Computed values

In experiments on Li2ZnSnSe4 (Pc), the volume is 24.45 Å³/atom (296 K, diffraction). Calculations on monoclinic Li2ZnSnSe4 (No. 7) with B3LYP yield a volume of 26.1 Å³/atom.
Calculations on Cr2GeC MAX phase with HSEsol yield a volume of 12.0 Å³/atom.